Calculated properties

Experiment gives MoTe0.5Se1.5 (alloy, P63/mmc) an optical gap of 1.42 eV (1 layer, photoluminescence peak).
Task: estimate the HSE result for ordered MoTe0.5Se1.5 [P3m1].
Answer: calculated E_g 1.11 eV

Task: estimate the HSE result for KLi6TaO6 [R-3m].
Answer: net spin moment 0.00 μB/atom

Q: What does r²SCAN give for the (111) face of T1-Mo5Si3?
A: The surface energy per unit area is 2.60 J/m2.

Task: estimate the r²SCAN result for Li8Mg [I4/mmm].
Answer: ρ_ph(300 K) along the best-conducting direction (r2SCAN, SOC-corrected where applicable) 12.30 uOhm cm

Q: What does r2SCAN+rVV10 give for Zn2VO4 [Imma]?
A: The net spin moment is 0.00 μB/atom.

Task: estimate the HSE result for Ba2GeTe2Se2 [P21/m].
Answer: calculated E_g 1.54 eV

When TmOI (P4/nmm) is measured, the volume is 23.22 Å³/atom (diffraction).
Q: What does r2SCAN+D4 give for TmOI [P4/nmm]?
A: The volume per atom is 23.0 Å³/atom.

Task: estimate the G0W0@r2SCAN (with r2SCAN's spin-orbit coupling added) result for PbZrO4 [P2/c].
Answer: minimum vertical band gap from one-shot GW with spin-orbit coupling 3.58 eV and calculated minimum direct gap minus fundamental gap from G0W0 with spin-orbit coupling 0.17 eV

Task: estimate the r2SCAN+rVV10 result for InAl2P3 (indium aluminum phosphide) [Cc].
Answer: volume per atom 21.9 Å³/atom

Q: What does r2SCAN with independent particles and HSE06's gap, where absorption reaches 1 per μm give for Hg3GeO4 [P1] (gap: HSE06, wavelength: 589, thickness: 500) (remark: by direct transitions alone, 0.53 eV above the indirect gap)?
A: The photon energy at α = 1 × 10⁴ cm⁻¹ is 3.70 eV.

Task: estimate the r2SCAN+rVV10 result for Ba2Sb [I4/mmm] (remark: the magnetic order is undecided).
Answer: net spin moment 0.00 μB/atom

Q: What does HSE give for CaTb2S4 (calcium terbium sulfide) [Fd-3m] (remark: 4f levels left out)?
A: The calculated direct band gap is 3.42 eV.

As measured, V3PN (Cmcm) has a resistivity of 340 μΩ cm (polycrystal, 300 K, DC four-probe).
Task: estimate the GGA-PBEsol result for V3PN [Cmcm].
Answer: bulk resistivity at room temperature 70.8 uOhm cm

Task: estimate the r²SCAN result for the Ba-Pd-Au compound BaPd3Au2 [P6/mmm].
Answer: formation enthalpy -0.51 eV/atom

Q: What does r²SCAN give for Sc5Se4 [I4/m]?
A: The formation enthalpy is -1.51 eV/atom.

Task: estimate the r2SCAN+rVV10 result for ordered Cd0.5Zn0.5Te [I-42d].
Answer: formation enthalpy -0.52 eV/atom

Q: What does TASK give for sulvanite Cu3NbS4 [P-43m]?
A: The calculated difference between the minimum direct gap and the fundamental gap with the TASK functional is 0.34 eV.

Task: estimate the r²SCAN result for UCoNi [Imma].
Answer: r²SCAN fraction of the positive part of CTE(300 K) compensated by modes with γ_i < 0 0.00 %, direction-averaged CLTE at 300 K (full QHA with r2SCAN) 16.1 ppm/°C and per-kelvin thermal expansion mismatch stress on a silicon wafer (using the r2SCAN expansivity) 2.64 MPa/K

Q: What does an optimally tuned hybrid with spin-orbit coupling give for Cd2PbSiP4 [I-4]?
A: The calculated E_g is 1.15 eV.

Q: What does r²SCAN give for CaPt2Zn4 [P42/mnm]?
A: The bulk modulus is 104 GPa.

Task: estimate the r²SCAN result for stannite Cu2CdSiTe4 [I-42m].
Answer: LTC in the direction of easiest heat flow at 300 K from the phonon Boltzmann equation at the r2SCAN level 5.29 W m⁻¹ K⁻¹

Q: What does Boltzmann equation in r2SCAN give for Pd2InO4 [I41/a] (remark: without scattering by electrons; metallic, and in good metals electrons carry most of the heat; the lattice part leaves out scattering by electrons, so may be too high)?
A: The κ_L,max/κ_L,min at 300 K (r2SCAN, BTE) is 1.47, the κ_lat along the lowest-conductivity axis (T = 300 K, r²SCAN) is 4.82 W m⁻¹ K⁻¹ and the r2SCAN BTE lattice thermal conductivity at 300 K, averaged over x, y and z is 6.32 W m⁻¹ K⁻¹.

Q: What does r2SCAN, Reuss's bound at 300 K give for the Ni-Ir compound Ni7Ir3 [C2/m]?
A: The r2SCAN-calculated K_Reuss at 300 K is 233.4 GPa.

Q: What does r²SCAN give for the Li-Ir compound Li3Ir [Pnma] (remark: the magnetic order is undecided)?
A: The net spin moment is 0.03 μB/atom.

Q: What does Boltzmann equation in the hybrid HSE06 give for monoclinic wolframite ScNbO4 (temperature: 300)?
A: The average κ_L at 300 K (HSE06, BTE) is 8.51 W m⁻¹ K⁻¹, the κ_L along the lowest-κ direction at 300 K (HSE06, BTE) is 5.90 W m⁻¹ K⁻¹, the κ_ph anisotropy ratio (max/min, 300 K, HSE06-BTE) is 1.84, the average phonon linewidth-to-frequency ratio at 300 K from the Boltzmann transport equation with HSE06 is 1.84 % and the ratio of coherences' conductivity κ_C to total lattice thermal conductivity at 300 K (Boltzmann equation, HSE06) is 5.97 %.

Q: What does r²SCAN give for ordered Ga1.75Al0.25O3 [P-1]?
A: The formation enthalpy is -2.24 eV/atom.

Q: What does r2SCAN+rVV10 give for the (100) surface of Ba2P2Se6 [P21/c]?
A: The surface energy per unit area is 0.33 J/m2.

Task: estimate the r²SCAN result for the (061) surface of LuGe2 [Cmcm].
Answer: surface energy per unit area 1.00 J/m2

Q: What does r²SCAN give for Ba2Mg3H10 [C2/m]?
A: The calculated Kane parameter E_p for the transition across the lowest direct bandgap is 0.71 eV.

Q: What does r²SCAN give for ordered Mg0.8Zn0.2Se [R3m]?
A: The formation enthalpy is -1.34 eV/atom.

Task: estimate the HSE result for NaInSe2 (sodium indium selenide) [R-3m].
Answer: calculated direct band gap 2.12 eV and calculated energy gap including spin-orbit interaction 1.78 eV

Task: estimate the HSE06+D3 result for SmPt3H3 (samarium platinum hydride) [P63/mmc] (remark: 4f moments left out).
Answer: net spin moment 0.00 μB/atom